rock-salt LiCl [Fm-3m] (-2% biaxial strain in the (001) plane) was studied in r²SCAN, where its cell volume per atom equals 16.3 Å3/atom. As measured, unstrained LiCl (Fm-3m) has a volume of 17.00 Å³/atom (diffraction).

tetragonal CaSrO2 [P4/mmm, #123] was studied in MACE-MPA-0 (machine-learned potential), where its highest phonon frequency at q = 0 for the cell used in the calculation equals 357.4 1/cm.

Pd2Ni3 [Immm] (spins ferromagnetic) was studied in LDA, where its density of states within about 0.4 eV of the Fermi energy equals 1.620 states/eV per atom, its spin polarization near the Fermi level equals -56.89 % and its highest spin moment of any atom equals 0.733 Bohr magnetons.

orthorhombic WNbMo2 [Imm2, #44] was studied in RPBE, where its density of states within about 0.2 eV of the Fermi energy equals 0.473 states/eV per atom and its Fermi velocity averaged over the Fermi surface equals 7.268 10⁵ m/s.

Within PBEsol, tetragonal HfZrO4 (hafnium zirconate) [P-4m2, #115] (-1.6% biaxial strain parallel to (001)) is found to have a frequency of the lowest Γ-point optical mode (negative values denote imaginary frequencies) of 121.7 1/cm and a mean electronic dielectric constant ε_∞ of 5.356.

Within LDA (VWN), TiNi5 [F-43m] is found to have a density of states within about 0.2 eV of the Fermi energy of 1.029 states/eV per atom.

Within PBE+D3(BJ), monoclinic HfSSe [P2/m, #10] (+1% [001] uniaxial strain, lateral dimensions fixed) is found to have an average nearest-neighbour interatomic distance of 2.585 Å, a shortest center-to-vertex distance in the S coordination polyhedron of 2.546 Å and a maximum first-shell bond length around sulfur of 2.547 Å.

wurtzite AlN [P63mc] (+2% biaxial strain in the (0001) plane) was studied in PBEsol, where its cell volume per atom equals 10.7 Å3/atom. In the lab, unstrained AlN (P63mc) shows a volume of 10.43 Å³/atom (diffraction).

orthorhombic BaSrZr2O6 [Amm2, #38] was studied in SCAN (remark: doubtful), where its hole effective mass m_h* harmonically averaged over directions equals 1.357 mₑ.

monoclinic TaW7 [P2/m, #10] was studied in PBEsol, where its density of states within about 0.2 eV of the Fermi energy equals 0.401 states/eV per atom.

15R-zinc(II) sulfide was studied in HSEsol, where its calculated E_g (direct) equals 3.264 eV. As measured, ZnS (zincblende, F-43m) has a band gap of 3.66 eV (300 K, direct).

Within PBE, orthorhombic TaTi3Si4 [Pmmm, #47] (-1% [001] uniaxial strain) is found to have a density of states within about 0.2 eV of the Fermi energy of 0.593 states/eV per atom.

Within PBE, fluorite calcium difluoride is found to have a lattice parameter a of 5.516 Å, a mass per unit volume of 3.090 g/cm3 and an average nearest-neighbour interatomic distance of 2.388 Å. As measured, it has a = 5.46 Å (fluorite, 298 K) and a density of 3.18 g/cm³ (natural).

Within HSE06, orthorhombic Mg3FeF8 [Cmmm, #65] (+5.4% shear deformation between [010] and [100]) is found to have a calculated VBM–CBM gap of 4.39 eV.

Within PBEsol, trigonal Co2NCl [P3m1, #156] (remark: doubtful) is found to have a c of 5.853 Å.

Within AM05, orthorhombic MnSO4 (manganese sulphate) [Cmcm, #63] (ferromagnetic) is found to have a magnetic moment per atom of 0.83 μ_B/atom.

Within PBE, monoclinic AgCu3Ni2Sn2 [Pm, #6] is found to have a density of states within about 0.2 eV of the Fermi energy of 0.424 states/eV per atom.

Within r²SCAN, orthorhombic HCrO2 [Pmn2_1, #31] (remark: not the ground state) is found to have a highest spin moment of any atom of 2.922 Bohr magnetons.

Within PBEsol, trigonal CoIr2 [P-3m1, #164] (+1% biaxial strain parallel to (0001)) is found to have a density of states within about 0.2 eV of the Fermi energy of 1.081 states/eV per atom, a Fermi velocity averaged over the Fermi surface of 4.531 10⁵ m/s, a spin polarization near the Fermi level of -18.63 %, a highest spin moment of any atom of 1.586 Bohr magnetons, an energy relative to the unstrained structure of 5.749 meV atom⁻¹ and an avg. in-plane stress (+ = tension) of 7.244 GPa.

orthorhombic Mg3HgSTe3 [Pmm2, #25] (+0.5% [100] uniaxial strain) was studied in LAK, where its electron band mass equals 0.23 mₑ.

Within PBE, hexagonal Hf2Ti2AlN3 [P6_3/mmc, #194] (+2% biaxial strain parallel to (0001)) is found to have a calculated VBM–CBM gap of 0.00 eV.

Within r²SCAN, LiCaMnF6 [Cc] is found to have a highest spin moment of any atom of 3.740 Bohr magnetons.

An atomically thin sheet of GeSe (germanium monoselenide) (keeping the GeS lattice) was studied in LDA, where its frequency of the lowest Γ-point optical mode (negative values denote imaginary frequencies) equals 67.77 1/cm.

Within PBE, PbTiTa2Se8 [Cm] (+1.6% biaxial strain in the (001) plane) is found to have a calculated VBM–CBM gap of 0.00 eV.